Calculated properties

## ordered Cs₀.₅Li₂.₅Bi [P3m1]
PBEsol results
remark: without LO-TO splitting
highest Γ-point phonon frequency: 429 cm-1

## Al1 Au3 Ga2 O6 [C2/m], lattice fixed to that of Ag₃AlGa₂O₆
PBEsol results
remark: without LO-TO splitting
highest Γ-point phonon frequency: 671 cm-1

## CaPbC4N4S4 [C2]
SevenNet-l3i5 (machine-learned potential) results
remark: without LO-TO splitting
highest Γ-point phonon frequency: 2052 cm-1

## Ru2 V1 [Immm], lattice fixed to that of VNi₂
HISS results
remark: without LO-TO splitting
highest Γ-point phonon frequency: 358 cm-1

## Sn1 Ti1 [P6₃/mmc], lattice fixed to that of TiGe
PBEsol results
remark: without LO-TO splitting
highest Γ-point phonon frequency: 372 cm-1

## Al5N2PAs2 [R3m]
PET-OMAD-S (machine-learned potential) results
remark: without LO-TO splitting
highest Γ-point phonon frequency: 694 cm-1

## ordered Ga₀.₆₂₅Al₀.₃₇₅Sb [R3m]
PBEsol results
remark: without LO-TO splitting
highest Γ-point phonon frequency: 325 cm-1

## Al1 Fe1 Hf1 Ru1 [F4̄3m]
r2SCAN results
remark: doubtful; without LO-TO splitting
highest Γ-point phonon frequency: 268 cm-1

## rock salt zirconium monocarbide, biaxial ε_∥ = -1.5%, (110) plane
PBEsol results
remark: without LO-TO splitting
highest Γ-point phonon frequency: 486 cm-1
lab value: unstrained ZrC (Fm-3m): zone-centre TO phonon 13 THz, or 434 cm⁻¹ (zone-centre optical mode, TO and LO not distinguished)

## Pt2 Ta1 [Cmcm], uniaxially strained by +1.5% along [100], zero transverse strain
MACE-MPA-0 (machine-learned potential) results
remark: without LO-TO splitting
highest Γ-point phonon frequency: 162 cm-1

## RhCu2In [P4/mmm], -1.2% uniaxial strain along [001]
HSE06 results
remark: without LO-TO splitting
highest Γ-point phonon frequency: 218 cm-1

## ordered Sn₀.₂₅Ge₀.₇₅Se₀.₂₅Te₀.₇₅ [Pm], biaxial ε_∥ = -0.5%, (001) plane
rVV10 results
remark: without LO-TO splitting
highest Γ-point phonon frequency: 193 cm-1

## Mn1 Ni7 [Fm3̄m]
PBEsol results
remark: without LO-TO splitting
highest Γ-point phonon frequency: 312 cm-1

## La1 Mg1 N1 O1 [P4/mmm]
PBEsol results
remark: without LO-TO splitting
highest Γ-point phonon frequency: 483 cm-1

## indium(III) oxide [C2/m]
PBEsol results
remark: without LO-TO splitting
highest Γ-point phonon frequency: 627 cm-1
lab value: In2O3 (cubic bixbyite, Ia-3): highest zone-centre phonon 628 cm⁻¹ (powder, 300 K, Raman scattering)

## c-zirconium(IV) nitride [I4̄3d], biaxial ε_∥ = +2%, (001) plane
PBEsol results
remark: without LO-TO splitting
highest Γ-point phonon frequency: 644 cm-1

## Ba2LaBiO6 [C2/m], -4.5% uniaxial strain along [010], other dimensions held
PBEsol results
remark: without LO-TO splitting
highest Γ-point phonon frequency: 675 cm-1

## Ag1 O8 Sc1 W2 [I4̄m2], at a pressure of 7.5 GPa
r2SCAN results
remark: without LO-TO splitting
highest Γ-point phonon frequency: 1008 cm-1

## Ir2 Rh1 Zn1 [Pmm2]
PBEsol results
remark: without LO-TO splitting
highest Γ-point phonon frequency: 220 cm-1

## Ta3W2V [P4/mmm]
SG4 results
remark: without LO-TO splitting
highest Γ-point phonon frequency: 240 cm-1

## P1 S1 Ti1 [Immm]
PBEsol results
remark: without LO-TO splitting
highest Γ-point phonon frequency: 454 cm-1

## ordered Cd₀.₇₅Hg₀.₂₅Te [R3m]
r2SCAN results
remark: without LO-TO splitting
highest Γ-point phonon frequency: 154 cm-1

## Br1 Cl1 Cu1 [P2₁/m]
HSE06+D3(BJ) results
remark: doubtful; without LO-TO splitting
highest Γ-point phonon frequency: 305 cm-1

## Mn4 Sc1 Ti1 [F4̄3m]
r2SCAN results
remark: doubtful; without LO-TO splitting
highest Γ-point phonon frequency: 352 cm-1